With rSCAN, we obtain for MgZn2O3 [P6_3mc] (at 3 GPa) a volume of 12 Å³/atom. With DFT-LDA, we obtain for ZnZrI6 [R3] a volume of 34 Å³/atom. Calculations on SbVBr8 [P2] (-4.5% biaxial strain in the (010) plane) with DFT-LDA yield a volume of 27 Å³/atom. With DFT (PBE), we obtain for MgZnO2 [P3m1] (P3m1 order with 12% unlike pairs) a volume of 12 Å³/atom. Calculations on B2 MgAg (uniaxial [110] strain of +3%) with DFT-LDA yield a volume of 17 Å³/atom. Measurements on unstrained MgAg (Pm-3m) find a volume of 18.00 Å³/atom (diffraction). Calculations on orthorhombic Ni3Sb (uniaxial [001] strain of -2%) with DFT (PBE) yield a volume of 13 Å³/atom. When unstrained Ni3Sb (Pmmn) is measured, the volume is 13.02 Å³/atom (diffraction). With vdW-DF, we obtain for SnWSe4 [P2/m] a volume of 28 Å³/atom. Calculations on Li2CaSrH6 [P4/mmm] with PET-OMat-S (machine-learned potential) yield a volume of 10 Å³/atom. With PBE+D3(BJ), we obtain for W2SeTe3 [P3m1] (biaxially strained by -0.8% in the (0001) plane) a volume of 23 Å³/atom. With DFT (PBE), we obtain for Sc3TlN [Pm-3m] a volume of 18 Å³/atom. Calculations on In2GaSb3 [I-4m2] with DFT (PBE) yield a volume of 34 Å³/atom. Calculations on Co4GeP [P-6m2] with SevenNet-0 (machine-learned potential) yield a volume of 11 Å³/atom. With PET-OMat-S (machine-learned potential), we obtain for rock salt stannous selenide (uniaxial [001] strain of -1.5%) a volume of 27 Å³/atom. When unstrained SnSe (Fm-3m) is measured, the volume is 27.27 Å³/atom (diffraction). Calculations on Ge3Si3N8 [C2] with DFT-LDA yield a volume of 10 Å³/atom. With DFT (PBEsol), we obtain for MgSnPbBr6 [P312] (at 4 GPa) a volume of 28 Å³/atom. Calculations on Fe3CoB4 [Pm] with r2SCAN meta-GGA yield a volume of 8 Å³/atom.